Simulation summary

orthorhombic P2SSi2 in Cmc21, #36 by SevenNet-0 (machine-learned potential) => atomic volume 20 Å^3/atom
HfSiO in P4/nmm by PBE => density of states N(E) averaged over approximately EF ± 0.4 eV 0.188 states/eV per atom
monoclinic GeSe2Sn in P21/m, #11, nanosheet, thickness 1 layer by rev-vdW-DF2 (remark: doubtful) => cleavage energy 0.5 J/m²
orthorhombic NbO4Ti in Cmmm, #65 by PBE+U => density of states N(E) averaged over approximately EF ± 0.2 eV 0.506 states/eV per atom
CdI2-type H2O2Zn, nanosheet, 2 monolayers by r²SCAN+D3(BJ)-ATM => cleavage energy 0.6 J/m²
(010)-oriented orthorhombic MoW surface in Cmmm, #65, t_film = 13.5 Å by PBE => mean NN distance 2.694 angstrom, vertical distance between the film's topmost and bottommost nuclei 11.07 angstrom, shortest interatomic contact 2.658 angstrom
rhombohedral Ge2Si3Sn5 in R3m, #160 by PET-OMat-S (machine-learned potential) => atomic volume 29 Å^3/atom
(10-10)-oriented wurtzite BP surface, t_film = 5.5 Å by PET-OMat-S (machine-learned potential) => surface energy σ 1.5 J/m²
(10-10)-oriented CHf2In MAX phase surface in P63/mmc, #194, t_film = 14.4 Å by PBE => density of states N(E) averaged over approximately EF ± 0.2 eV 0.491 states/eV per atom
HfTaO4 in R-3m, (11-20) surface, 7.1 Å film by PW91 => density of states N(E) averaged over approximately EF ± 0.2 eV 0.407 states/eV per atom
tetragonal HfO4Zr in P-4m2, #115, V_{Hf}^{×}, relative to the pure elements, supercell of 24 atoms by PET-OMat-S (machine-learned potential) => energy of formation 16.3 eV
(0001)-oriented hexagonal MoSi2 surface, t_film = 4.4 Å by r2SCAN => work function φ 4.2 eV [expt.: MoSi2 (I4/mmm): work function 4.73 eV]
GaAl2PSb2 in Cm by MACE-MPA-0+D3(BJ) (machine-learned potential) => atomic volume 25 Å^3/atom
tetragonal Cr2MnO4 in I41md, #109 by LDA => unit cell dimension a 5.875 angstrom, cell parameter along the c axis 8.026 angstrom
AgPdZn2 in P2/m by PBE => density of states N(E) averaged over approximately EF ± 0.4 eV 0.283 states/eV per atom
CdSn3O4 in Amm2, sheet, 2 layers by LDA (remark: doubtful) => CBM depth below vacuum 4.9 eV
(11-20)-oriented trigonal HfS6Zr2 surface in P-3m1, #164, t_film = 7.0 Å by PBE (remark: doubtful: it includes the strain energy of another functional's geometry) => surface energy σ 0.1 J/m²
zinc-blende AlP in F-43m by PBE => maximum zone-centre phonon frequency ω_max of the modelled cell 426.5 cm⁻¹
marcasite-type RuSb2 in Pnnm, (100) surface, 9.0 Å film by PBE => surface energy σ 1.6 J/m²
rhombohedral GeSb2Te4 in R-3m, #166, V_{Sb}^{×}, relative to the pure elements, supercell of 28 atoms by r2SCAN => energy of formation 0.4 eV
cubic perovskite O3SrTi, Rb_{Sr}, substituted fraction x = 1/8 by PBEsol => unit cell dimension a 3.904 angstrom, average of the 12 shortest interatomic distances from the doping site 2.834 angstrom, per-atom volume change ΔV/V0 0.602 %
(100)-oriented orthorhombic O4TiZr surface in Pmma, #51, t_film = 9.7 Å by PBE => computed band gap Eg 2.2 eV [expt.: bulk O4TiZr (alloy, Pbcn): band gap 3.65 eV (diffuse reflectance at room temperature)]
monoclinic Cr2F5 in C2/c, #15, vanadium replacing chromium (6-fold site), substituted fraction x = 1/8 by LDA => substitutional energy -1.0 eV
(010)-oriented orthorhombic CoFe3 surface in Cmmm, #65, t_film = 4.0 Å by LDA (remark: doubtful: it includes the strain energy of another functional's geometry) => surface energy σ 2.8 J/m²